Computed values

## Sc2In intermetallic [No. 194]
PBEsol results
average DOS within approximately ±0.2 eV of the Fermi level: 1.387 states/eV per atom

## BiNbS2Se2 [Pm], sheet, 1 layer
r2SCAN+rVV10 results
calculated minimum direct band gap: 0.482 eV

## SnSi5C6 [No. 8], Al incorporated on the Sn sublattice, 1 of 4 replaced
PBE results
ΔE_sub: -0.91 eV

## GeSiO4 [P21/c]
PBEsol results
unit-cell parameter a: 5.119 angstrom
unit-cell edge length b: 4.318 angstrom
unit-cell parameter c: 5.118 angstrom
ρ_calc: 5.291 g/cm3
mean nearest-neighbor separation: 1.788 angstrom
interaxial angle β in the conventional cell: 113.9 °

## LaTe2 [Pma2], (100) surface, 11.3 Å film
BLYP results
remark: doubtful: it includes the strain energy of another functional's geometry
surface energy per unit area: 0.33 J m⁻²

## NiZnSn2 intermetallic [No. 164], (10-10)-oriented surface, film thickness 3.6 Å
PBEsol results
surface energy per unit area: 0.89 J m⁻²

## SrZn2Sb2 (strontium zinc antimonide) [No. 164], neutral Sb vacancy, 30-atom simulation cell
PBEsol results
average outward movement of the atoms coordinating the defect site: -0.384 angstrom
maximum atomic displacement in the host lattice: 1.075 angstrom

## ordered Si0.5Ge0.5 [No. 156], B incorporated on the Si sublattice (site 5 of 6), 16.7% B doping
r2SCAN results
calculated widest band gap in the vicinity of the Fermi level: 0.309 eV
calculated HOMO-LUMO energy gap ΔE_HL: 0.000 eV
expt.: Si0.5Ge0.5 (alloy, amorphous): optical gap 1.43 eV (film, hydrogenated a-Si,Ge:H, about 50 at.% Ge, magnetron sputtered, Tauc plot)

## ZrFePdSi2 (zirconium iron palladium silicide) [No. 119], (100)-oriented surface, film thickness 3.9 Å
PBE results
remark: doubtful
surface energy per unit area: 1.88 J m⁻²

## CaZn2AsSb [No. 156]
MACE-MPA-0 (machine-learned potential) results
Voigt–Reuss–Hill shear modulus: 20.93 GPa
isotropic Young's modulus in the Voigt–Reuss–Hill (VRH) scheme: 54.89 GPa
elastic constant C11: 85.33 GPa
elastic constant C12: 32.76 GPa
elastic constant C13: 30.13 GPa
elastic constant C33: 79.92 GPa

## TaZrN, (100) film, about 8 Å thick
PBEsol results
calculated bandgap: 0.00 eV

## ordered Ga0.2Al0.8N [No. 160]
r2SCAN results
remark: doubtful: it includes the strain energy of another functional's geometry
ΔE_f: -1.46 eV/atom

## TiNbSi4 (titanium niobium silicide) [No. 11]
PBEsol results
ΔE_f: -0.59 eV/atom

## Ga3Al2P4As [No. 160], (11-20)-oriented surface, film thickness 7.9 Å
r2SCAN+D3(BJ)-ATM results
ionisation energy: 5.71 eV

## MgZnO2 [R3m], (11-20) surface, 9.7 Å film
PBE0@PBE results
ionisation energy: 7.42 eV

## Pt3Ni5Si8 [Cm], neutral Si vacancy (site 2 of 6), 32-atom cell
PBE results
average DOS within approximately ±0.4 eV of the Fermi level: 0.308 states/eV per atom

## SnGeSb4Te8 [No. 12], two-dimensional crystal, layer count 2
PBE results
calculated bandgap: 0.40 eV

## BiSb3S3Te3 [No. 8], two-dimensional crystal, layer count 2
HSE06@PBE results
remark: doubtful
ionisation energy: 5.39 eV

## TiTe2 [C2/m]
PBE+D3(BJ) results
average DOS within approximately ±0.4 eV of the Fermi level: 0.491 states/eV per atom
ħω_p (directional average): 3.467 eV
ρ_0λ averaged over transport directions: 20.86 10⁻¹⁶ Ω m²

## Pd3P2S8 [P-3m1]
LDA results
average volume per atom: 21.1 A^3/atom
expt.: volume 22.54 Å³/atom (diffraction)

## TiWRuCu intermetallic [No. 99]
AM05 results
calculated bandgap: 0.00 eV

## CaAlAs (calcium aluminum arsenide) [No. 156], (11-20)-oriented surface, film thickness 9.9 Å
LDA results
electron affinity χ: 3.30 eV

## SrCu2Sb2 (strontium copper antimonide) [No. 129], (100)-oriented surface, film thickness 4.5 Å
r2SCAN results
average DOS within approximately ±0.2 eV of the Fermi level: 0.424 states/eV per atom

## bcc iron [No. 229], (001)-oriented surface, film thickness 4.2 Å
PBE results
work function φ: 3.49 eV
expt.: work function 4.68 eV (bcc, single crystal, (001) face)

## Y2Sc6AlInN10 [No. 6]
LDA results
remark: doubtful: the gap is so narrow that the bands may be inverted
conduction-band effective mass: 0.31 mₑ

## WSeTe, Cl incorporated on the Te sublattice in a sheet, 1 of 12 replaced
LDA results
remark: doubtful
total spin moment per cell: 0.336 μB
maximum local spin moment: 0.041 μB

## Cs2SnBr2I4 [No. 44]
r2SCAN results
remark: doubtful: it includes the strain energy of another functional's geometry
ΔE_f: -1.33 eV/atom

## Sn2ZrTiO6 (tin zirconium titanium oxide) [No. 160]
r2SCAN+rVV10 results
ΔE_f: -2.61 eV/atom

## Hf2CN [No. 166]
AM05 results
average DOS within approximately ±0.4 eV of the Fermi level: 0.231 states/eV per atom

## ordered In0.75Al0.25P [No. 156], (11-20)-oriented surface, film thickness 8.1 Å
RPBE results
electron affinity χ: 3.38 eV

## In5Bi intermetallic [No. 166], neutral In-on-Bi antisite, 24-atom simulation cell
PBE results
average DOS within approximately ±0.4 eV of the Fermi level: 0.422 states/eV per atom

## wurtzite GaSb [P63mc], (11-20) surface, 10.8 Å film
HSE06@PBE results
ionisation energy: 4.95 eV
expt.: GaSb (F-43m): ionisation energy 4.76 eV